Computed values

rev-vdW-DF2 gives PdP2 (Cmce) a formation energy per atom of -0.23 eV per atom.
r2SCANh gives O2Ti (No. 146) a formation energy per atom of -3.21 eV per atom. In the lab, O2Ti (P42/mnm) shows a formation enthalpy of -943.9 kJ/mol, or -3.261 eV/atom (298 K, CODATA review of thermochemical data).